Computed values

TiZrSe$_{4}$ (space group P2/m), ε$_{biax}$ = +3% in the (100) plane; rVV10; volume 25.2 Å^3/atom; vs measured: unstrained TiZrSe4 (P2/m): volume = 23.13 Å³/atom (diffraction)